Simulation summary

## FeCrO3 in R32
r2SCAN+U results
maximum local magnetic moment: 3.92 μB
saturation magnetisation μ_0M_s: 0.00 T
energy of the lowest non-ferromagnetic order relative to the ferromagnetic state: -125 meV per magnetic atom

## chromium monoxide in P4/mmm
r²SCAN results
remark: the magnetic order is undecided
maximum local magnetic moment: 2.79 μB
saturation magnetisation μ_0M_s: 0.00 T

## Cs2MnCl6 in Fm-3m
r2SCAN+U+rVV10 results
maximum local magnetic moment: 3.17 μB
saturation magnetisation μ_0M_s: 0.00 T
energy of the lowest non-ferromagnetic order relative to the ferromagnetic state: -2 meV per magnetic atom

## Ca4Mn4Si3C in P4mm
r²SCAN results
maximum local magnetic moment: 3.35 μB
saturation magnetisation μ_0M_s: 0.00 T
modulus of the electron spin polarization P(E_F): 0.0 %
energy of the lowest non-ferromagnetic order relative to the ferromagnetic state: -209.4 meV per magnetic atom

## manganese phosphide in Fm-3m
r²SCAN results
remark: the magnetic order is undecided
maximum local magnetic moment: 3.78 μB
saturation magnetisation μ_0M_s: 1.44 T
modulus of the electron spin polarization P(E_F): 49 %
energy of the lowest non-ferromagnetic order relative to the ferromagnetic state: 3.4 meV per magnetic atom
experiment: MnP (B31, Pnma): saturation moment per atom = 0.6 μB (2S per Mn from saturation magnetization); MnP (Pnma): ordered moment = 1.29 μB (for Mn, roughly, in the ferromagnetic phase)

## Mg2NiCo2Se5 in I-4m2
r²SCAN results
remark: the magnetic order is undecided
maximum local magnetic moment: 2.34 μB
saturation magnetisation μ_0M_s: 0.20 T
modulus of the electron spin polarization P(E_F): 96 %

## CdI2-type cobalt bromide
r²SCAN results
maximum local magnetic moment: 2.59 μB
saturation magnetisation μ_0M_s: 0.00 T
energy of the lowest non-ferromagnetic order relative to the ferromagnetic state: -2 meV per magnetic atom
experiment: ordered moment = 2.86 μB (for Co, 4.2 K)

## Mn2OCl4 in I41/amd
r2SCAN+U results
maximum local magnetic moment: 3.12 μB
saturation magnetisation μ_0M_s: 0.00 T
modulus of the electron spin polarization P(E_F): 0.0 %
energy of the lowest non-ferromagnetic order relative to the ferromagnetic state: -25 meV per magnetic atom

## B20 manganese monosilicide in P2_13
r²SCAN results
maximum local magnetic moment: 2.19 μB
saturation magnetisation μ_0M_s: 1.00 T
modulus of the electron spin polarization P(E_F): 67 %
energy of the lowest non-ferromagnetic order relative to the ferromagnetic state: 59 meV per magnetic atom
experiment: ordered moment = 0.4 μB (B20, for Mn, approximate, helical ordered state), saturation magnetisation = 0.188 T (field-induced saturation, low temperature)

## Ce4Fe3B6 in R-3m
r²SCAN results
maximum local magnetic moment: 3.13 μB
saturation magnetisation μ_0M_s: 0.00 T
modulus of the electron spin polarization P(E_F): 0.0 %

## KCo2S2 in I4/mmm
r²SCAN results
remark: the magnetic order is undecided
maximum local magnetic moment: 2.20 μB
saturation magnetisation μ_0M_s: 0.00 T
modulus of the electron spin polarization P(E_F): 0.0 %
energy of the lowest non-ferromagnetic order relative to the ferromagnetic state: -1 meV per magnetic atom

## CsCo2S2 in I4/mmm
r²SCAN results
remark: the magnetic order is undecided
maximum local magnetic moment: 2.22 μB
saturation magnetisation μ_0M_s: 0.00 T
modulus of the electron spin polarization P(E_F): 0.0 %
energy of the lowest non-ferromagnetic order relative to the ferromagnetic state: 0.0 meV per magnetic atom

## Mn4Co7Si4 in P-43m
r²SCAN results
maximum local magnetic moment: 3.11 μB
saturation magnetisation μ_0M_s: 1.26 T
modulus of the electron spin polarization P(E_F): 26 %